Calculated properties

With GW (G₀W₀@LDA), we obtain for Cl2Pb (Fm-3m, #225) a computed energy gap of 4.87 eV. When Cl2Pb (orthorhombic, Pnma) is measured, the band gap is 4.88 eV (298 K).
Calculations on Au3In (Pm-3m, #221) with DFT (PBEsol) yield a volume of 17.9 A^3/atom. When Au3In (Pmmn) is measured, the volume is 17.98 Å³/atom (diffraction).
Calculations on CoFe2Pt (P4/mmm, #123) with DFT (PBEsol) (remark: not the ground state) yield a volume of 12.0 A^3/atom.
With DFT (PBEsol), we obtain for GaIn2N3 (P3m1, #156) a unit cell dimension a of 3.417 Å, a lattice parameter c of 16.75 Å, a volumetric mass density of 6.695 g cm⁻³ and a nearest-neighbor distance averaged over all atoms of 2.055 Å.
With r²SCAN+rVV10, we obtain for PdCoSi (Amm2) a computed energy gap of 0.00 eV.
With DFT (PBE), we obtain for CNa2O3 (C2/m, #12) (+2% biaxial strain in the (010) plane) an energy difference ΔE with respect to the unstrained lattice of 1.724 meV per atom and an average in-plane stress (tensile positive) of 1.358 GPa.
With PBE0, we obtain for SnSi3C4 (P3m1) (+3% biaxial strain in the (0001) plane, other dimensions held) a computed minimum direct band gap of 4.383 eV.
Calculations on MoCrO5S (Pm) (-0.5% biaxial strain in the (001) plane) with PBE+D3(BJ) yield a lowest optical-branch frequency at the BZ center (negative for an imaginary mode) of 38.46 cm-1.